Within LDA, Fe5Al2 (R-3m) is found to have a density of states N(E) averaged over approximately E_F ± 0.2 eV of 0.833 states/eV per atom, a spin polarization around the Fermi energy of -18.31 % and a maximum local spin moment of 2.225 μB.
Within r²SCAN, niobium monoxide (NbO) (Pm-3m) (-1% [111] uniaxial strain) is found to have a basal-plane resistivity due to electron-phonon scattering at 300 K of 18.31 μΩ cm, a ρ_ph(300 K) along c of 17.86 μΩ cm, an e-ph coupling constant of 0.518 and an electron MFP at 300 K of 8.272 nm. Experiment gives unstrained NbO (Pm-3m) a resistivity of 20 μΩ cm (300 K, approximate, NbOx with x 0.98 to 1.02).
Within WC, SnHgK2Se4 (I-42m) (at 1 GPa) is found to have a volume per atom of 27 Å³/atom. Experimentally, SnHgK2Se4 (I-42m) at ambient pressure has a volume of 28.27 Å³/atom (diffraction).
Within GGA-PBEsol, Na3Fr2ICl4 (Cm) (remark: doubtful) is found to have a reciprocal of the direction-averaged inverse hole effective mass of 1.478 m₀.
Within PBEsol+DMFT, VSe (P-6m2) (on the lattice of TiSe) is found to have a largest lasting magnetic moment of any d shell in the paramagnetic regime of 1.332 μB, a max. d-shell μ_inst of 2.355 μB and a m*/m_band of 2.293.
Within r²SCAN+rVV10, CdPb3SSe3 (Imm2) (under biaxial strain of +0.5% in the (001) plane) is found to have an a of 4.123 Å, a cell length b of 8.592 Å, a c-axis length of 12.23 Å, a ρ of 7.689 g/cm³, a mean nearest-neighbour distance of 2.775 Å and a shortest Pb–neighbor distance in the first coordination shell of 2.689 Å.
TaTi5 (P-62m) was studied in GGA-PBEsol, where its calculated energy band gap equals 0.0 eV.
Within LDA, PdHfBa2O6 (Fm-3m) is found to have a calculated energy band gap of 1.3 eV.
Within r²SCAN+SOC, Cu2GaAl (C2/m) is found to have a ΔE_f of -0.1 eV per atom.
ordered Si0.5Ge0.5 (P-6m2) was studied in GFN1-xTB (tight binding), where its volume per atom equals 23 Å³/atom.
Ga4ZnP4S (R3m) (under biaxial strain of +1.5% in the (11-20) plane) was studied in GGA-PBEsol, where its volume per atom equals 20 Å³/atom.
Within HSE, Sc6As3TeSe2 (C2/m) is found to have a ΔE_f of -1.7 eV per atom.